- CsIrTe$_{2}$ (#164): GGA-PBEsol (remark: doubtful) static dielectric constant 15
- Na$_{2}$CdZn$_{3}$AlGaS$_{8}$ (#1): r²SCAN static dielectric constant 8
- Cl6 In1 Li2 Rb1 (No. 148): r²SCAN+D3(BJ)-ATM static dielectric constant 6
- Mg2ZnO3 (Cc), +1.2% biaxial strain in the (001) plane: r²SCAN static dielectric constant 7
- B$_{6}$Sb$_{5}$P (#157), under +4.5% shear between [11$\bar{2}$0] and [0001]: r²SCAN (remark: doubtful) static dielectric constant 11
- Ba2SrPbSe4 (P2/m), +1.5% biaxial strain in the (001) plane: GGA-PBEsol static dielectric constant 22
- KAgAu2Se2 (C2/m): r²SCAN static dielectric constant 11
- CsKAuP (#11), external pressure of 2 GPa: GGA-PBEsol (remark: doubtful) static dielectric constant 13
- ZrTi2O6 (Cm), at 2.5 GPa: r²SCAN static dielectric constant 33
- Cs$_{2}$Bi$_{2}$O$_{5}$ (#1): r²SCAN (remark: doubtful: this method may have relaxed the cell to another structure than the given one) static dielectric constant 10
- RbMgN$_{3}$O$_{6}$ (#146): GGA-PBEsol static dielectric constant 7
- NaZrO3 (C2/m): r²SCAN+D3(BJ) static dielectric constant 15
- ThOsH$_{6}$ (#166), +3% (10$\bar{1}$0) biaxial strain: r²SCAN static dielectric constant 65
- LuMoO$_{4}$Cl (#2), +2% biaxial strain parallel to (001), zero out-of-plane strain: GGA-PBEsol static dielectric constant 10
- Be$_{4}$Si$_{3}$CN$_{8}$ (#5), -3.6% axial strain along [001] at fixed cross-section: GGA-PBEsol static dielectric constant 9
- CaMg$_{3}$Se$_{4}$ (#8): r²SCAN static dielectric constant 7
- MgZn$_{5}$S$_{4}$Te$_{2}$ (#8): GGA-PBEsol (remark: doubtful) static dielectric constant 10
- Pb6SiO8 (F-43m): r²SCAN static dielectric constant 12
- Na4H4TeS3 (P1): r²SCAN static dielectric constant 11
- Zn$_{2}$ZrO$_{4}$ (#55): GGA-PBEsol static dielectric constant 27
- BaPdO$_{3}$ (#12): r²SCAN static dielectric constant 20
- Rb$_{3}$WO$_{3}$F$_{3}$ (#146), under +4.5% shear between [1$\bar{1}$00] and [11$\bar{2}$0]: r²SCAN static dielectric constant 8
- Cs$_{2}$InGaH$_{4}$ (#38): GGA-PBEsol (remark: doubtful) static dielectric constant 10
- SrBiSbSnO$_{6}$ (#146): r²SCAN static dielectric constant 11
- PbCd3Zn2Se6 (Cm): r²SCAN static dielectric constant 12
- Ca$_{5}$Bi$_{2}$O$_{2}$ (#123): GGA-PBEsol (remark: doubtful) static dielectric constant 22
- Zn$_{2}$PBr (#122), -1.5% axial strain along [001] at fixed cross-section: r²SCAN static dielectric constant 12
- SrAl4O7 (C2/c), +2% uniaxial strain along [010]: r²SCAN static dielectric constant 7
- Cs$_{3}$BO$_{3}$ (cesium orthoborate) (#176): r²SCAN static dielectric constant 5
- GeO$_{2}$ (germanium dioxide) (#122): r²SCAN+D3(BJ) static dielectric constant 5; vs experiment: GeO2 (P42/mnm): static permittivity 14.5 (single crystal, in the basal plane, infrared reflectance)
- PbCd$_{4}$Te$_{2}$Se$_{3}$ (#8): GGA-PBEsol static dielectric constant 13
- CdZn$_{3}$Se$_{3}$Te (#160): r²SCAN (remark: doubtful) static dielectric constant 10